DFT results

Ni (Fm$\bar{3}$m, no. 225) / PBE / C$_{12}$ 158.7 GPa / C$_{44}$ 129.8 GPa / largest on-site spin moment 0.627 μB / Poisson's ratio ν$_{H}$ in the Hill approximation 0.295 / speed of sound (longitudinal, polycrystalline) 5.996 km/s / shear sound speed (polycrystalline) 3.235 km/s; vs experiment: C12 147.3 GPa (single crystal, 293 K, adiabatic), C44 124 GPa (cubic, single crystal, 298 K, adiabatic), ordered moment 0.62 μB (for Ni, neutron scattering), Poisson's ratio 0.31 (fcc), longitudinal speed of sound 6.04 km/s (polycrystal, 295 K), transverse speed of sound 3 km/s (polycrystal, 295 K)